First-principles data

Q: What does PBEsol give for Co1 Ni1 in Pmma?
A: The net magnetic moment is 1.19 μB per atom.
As measured, Co1 Ni1 (alloy, Fm-3m) has a saturation moment per atom of 1.235 μB (magnetic induction).

Q: What does r2SCAN give for ZrTaB4 in P6/mmm?
A: The density is 9.05 g/cm³, the energy above competing phases is 13 meV/atom, the cohesive energy is 7.29 eV/atom and the states at Fermi level is 0.21 per eV per atom.

Task: estimate the r2SCAN+rVV10 result for NaMgF3(010) (Pnma) grown on ZrO2(210) (Pca21).
Answer: work of separation 1.37 J/m², shortest distance across 1.92 Å and interface dipole -0.320 eV

Task: estimate the r2SCAN+rVV10 result for CaI2(0001) (P-3m1) grown on BaS3(101) (P-421m).
Answer: work of separation 0.241 J/m², shortest distance across 2.87 Å and interface dipole 0.294 eV

Q: What does r2SCAN+rVV10 with HSE06 band edges give for Ni(001) on ZrO2(−111) (baddeleyite structure)?
A: The electron barrier is 1.79 eV.
As measured, Ni on ZrO2 has a Schottky barrier for electrons of 3.2 eV (ALD film on (100) Si, internal photoemission).

Task: estimate the r2SCAN+rVV10 result for R-3m Sb(0001) on Fm-3m HgPo(100).
Answer: work of separation 0.452 J/m², shortest distance across 3.27 Å and contact potential -0.518 eV

Task: estimate the r2SCAN+rVV10 result for Y3Al5O12(110) (Ia-3d) grown on BaSnO3(110) (Pm-3m).
Answer: work of separation 2.30 J/m², shortest distance across 1.76 Å and interface dipole -0.922 eV

Task: estimate the r2SCAN+rVV10 with HSE06 band edges result for a Re(10-10) contact to monolayer WS2 (remark: this method failed a lab check: a barrier's change between two contacts, against spectra).
Answer: electron barrier 0.730 eV and hole barrier 1.34 eV

Q: What does r2SCAN+rVV10 give for Co(0001) on top of ZnGa2O4(001) (remark: this method failed a lab check: a work of adhesion's change between two substrates)?
A: The work of separation is 1.38 J/m², the work of adhesion (at most twice the metal's surface energy) is 1.38 J/m² and the contact angle is 117 degrees.

Task: estimate the r2SCAN+rVV10 result for HfTe3(001) (P21/m) grown on WO3(001) (P4/nmm) (remark: this method failed a lab check: work of separation).
Answer: work of separation 0.320 J/m²

Task: estimate the r2SCAN+rVV10 with HSE06 band edges result for the Sb2Te3(0001) (R-3m)/ZnPtF6(01-12) (R-3) interface.
Answer: valence offset (film less substrate) 3.61 eV and conduction offset (film less substrate) -0.443 eV

Task: estimate the HSE06 with r2SCAN's spin-orbit shift result for 1L-WS2/1L-MoSSe.
Answer: theoretical lower sheet's gap 1.94 eV and theoretical upper sheet's gap 2.04 eV

Q: What does r2SCAN give for Bi2 Ca2 O7 in Imma?
A: The smallest cell that fits cubic LaAlO3(001) within 2% is 57 Å² and the strain at the best simple match to cubic LaAlO3(001) is 1 %.

Task: estimate the r2SCAN+rVV10 result for an Y(0001) contact to monolayer WSe2.
Answer: unrelaxed work of separation 1.92 J/m², spacing 2.42 Å, work function of the contact 3.34 eV and change of vacuum level on adding the sheet 1.08 eV

Q: What does r2SCAN+rVV10 give for Sr2TiO4(001) (I4/mmm) grown on Ta2O5(110) (C2/c)?
A: The work of separation is 1.61 J/m², the shortest distance across is 1.93 Å and the interface dipole is -3.01 eV.

Q: What does r2SCAN+rVV10 with HSE06 band edges give for the KCl(100) (Fm-3m)/BaZrO3(100) (Pm-3m) interface?
A: The valence offset (film less substrate) is -0.649 eV and the conduction offset (film less substrate) is 1.27 eV.